Computed values

Task: estimate the HSE06@PBE result for W2S3Se [P3m1].
Answer: calculated largest energy gap near the Fermi level 1.429 eV and calculated ε(lowest unoccupied) − ε(highest occupied) 1.429 eV

Task: estimate the DFT (PBE) result for In-site Hg (HgIn) in In2GaAlO6 [P-6m2, No. 187] (1 in 6).
Answer: calculated largest energy gap near the Fermi level 1.099 eV and calculated ε(lowest unoccupied) − ε(highest occupied) 0.000 eV

Q: What does rev-vdW-DF2 give for W4S3Te5 [Cm, No. 8]?
A: The calculated largest energy gap near the Fermi level is 0.607 eV and the calculated ε(lowest unoccupied) − ε(highest occupied) is 0.607 eV.

Task: estimate the DFT (PBEsol) result for a neutral vacancy on the N sublattice (VN) (next to 3 Al and 1 Ga) in GaAlN2 [P3m1, No. 156] (36-atom cell).
Answer: calculated largest energy gap near the Fermi level 2.571 eV and calculated ε(lowest unoccupied) − ε(highest occupied) 0.033 eV

Task: estimate the DFT (PBEsol) result for Al-site Sn (SnAl) (site 2 of 3) in Al3GaO6 [R3, No. 146] (16.7% Sn).
Answer: calculated largest energy gap near the Fermi level 2.376 eV and calculated ε(lowest unoccupied) − ε(highest occupied) 0.000 eV
Experimentally, Al3GaO6 (alloy, R-3c) has a band gap of 7.88 eV (film, XPS energy-loss onset).

Task: estimate the r2SCAN meta-GGA result for Ge5Si [Cm, No. 8].
Answer: calculated largest energy gap near the Fermi level 0.514 eV and calculated ε(lowest unoccupied) − ε(highest occupied) 0.514 eV

Q: What does HSE06 hybrid DFT give for C substituting for N (site 4 of 4) in Ge2SiN4 [R3m] (12.5% C) (remark: doubtful)?
A: The calculated largest energy gap near the Fermi level is 1.410 eV, the total spin magnetic moment of the cell is 0.994 Bohr magnetons and the largest single-site spin moment (m_max) is 0.311 Bohr magnetons.

Task: estimate the r2SCAN meta-GGA result for Sc3InO6 [R3, No. 146].
Answer: calculated largest energy gap near the Fermi level 4.414 eV and calculated ε(lowest unoccupied) − ε(highest occupied) 4.414 eV

Q: What does DFT (PBEsol) give for KNaMg2As2 [P4mm, No. 99]?
A: The calculated largest energy gap near the Fermi level is 0.962 eV and the calculated ε(lowest unoccupied) − ε(highest occupied) is 0.962 eV.

Q: What does HSE06@PBE give for HgZn3S4 [P3m1, No. 156]?
A: The calculated largest energy gap near the Fermi level is 1.816 eV and the calculated ε(lowest unoccupied) − ε(highest occupied) is 1.816 eV.

Task: estimate the DFT (PBEsol) result for N substituting for O (next to 2 Ga) in InGaO3 [R32] (1 in 24).
Answer: calculated largest energy gap near the Fermi level 0.558 eV and calculated ε(lowest unoccupied) − ε(highest occupied) 0.531 eV
Experiment gives undoped InGaO3 (β-Ga2O3 type, C2/m) a band gap of 3.3 eV (approximate).

Q: What does PBE0@PBE give for a neutral vacancy on the S sublattice (VS) (next to 3 Bi) in a sheet of SnBiSbS4 (28-atom cell) (remark: doubtful)?
A: The calculated largest energy gap near the Fermi level is 1.026 eV.

Q: What does HSE06@PBE give for a neutral N interstitial defect (N(i)) in rutile-type ZrO2 (24-atom cell) (remark: doubtful)?
A: The calculated largest energy gap near the Fermi level is 3.032 eV.
Experiment gives undoped ZrO2 (phase not stated) a band gap of 5.6 eV (nominal reported gap).

Q: What does DFT (PBEsol) give for trirutile CoTa2O6 (remark: doubtful)?
A: The calculated largest energy gap near the Fermi level is 0.401 eV.
When it is measured, the band gap is 3.22 eV (trirutile, powder, UV-Vis diffuse reflectance).

Task: estimate the r²SCAN+D4 result for Te-site Bi (BiTe) (site 1 of 2) in Mg2STe [Cm, No. 8] (25% Bi).
Answer: calculated largest energy gap near the Fermi level 1.165 eV and calculated ε(lowest unoccupied) − ε(highest occupied) 0.000 eV

Q: What does r2SCAN meta-GGA give for In-site Ti (TiIn) in InHF2 [P4/mmm, No. 123] (1 in 8)?
A: The calculated largest energy gap near the Fermi level is 2.143 eV and the calculated ε(lowest unoccupied) − ε(highest occupied) is 0.000 eV.